According to r2SCAN, layered antiperovskite Li₇O₂Br₃ has a volume of 13.9 Å³ per atom. When it is measured, the volume is 14.66 Å³/atom (diffraction).
At the r2SCAN+U level, WF4 [I4/mmm] shows a volume of 12.9 Å³ per atom.
At the r2SCAN level, URuAl [P-62m, No. 189] shows a volume of 18.4 Å³ per atom.
According to PBE, Ba₂Cd [I4/mmm, No. 139] has a volume of 47.2 Å³ per atom. In the lab, it shows a volume of 46.23 Å³/atom (diffraction).
According to PBE, SmRu₂SiN [Cmcm, No. 63] has a volume of 15.2 Å³ per atom.
At the HSE06 level, Ba₄XeF₁₄ [I4/m, No. 87] shows a volume of 15.5 Å³ per atom.
According to r2SCAN0, NaLi(BF₄)₂ [P2₁/c, No. 14] has a volume of 11.4 Å³ per atom.
According to optB86b-vdW, PdPtI4 [C2/c] has a volume of 31.6 Å³ per atom.